DFT results

According to revTPSS, YSiGeNbO8 in I-4m2 has a mean electron mass of 2.39 m_e.
According to PBE0@PBE, NaAgH2O2 in P21212 has a calculated smallest direct gap of 4.042 eV.
At the PET-MAD-S 1.6+D3(BJ) (machine-learned potential) level, BiTe in P-3m1 shows a volume of 34.8 Å³/atom. When it is measured, the volume is 33.89 Å³/atom (diffraction).
At the DFT-PBE level, TiSi in Cmmm (remark: without LO-TO splitting) shows a top optical phonon of 354 cm-1.
At the RPBE level, InRh2La2 in P4/mbm shows a volume of 24.4 Å³/atom.
According to DFT-PBEsol, ZrHf2SiO8 in I-42m has an energy of formation of -3.43 eV/atom.
According to DFT-PBEsol, Ti2V2Si3Ge in Pmmm has an energy of formation of -0.44 eV/atom.
At the DFT (LDA) level, CoCuLaGe2 in I-4m2 shows a net moment of 0.16 μB/atom.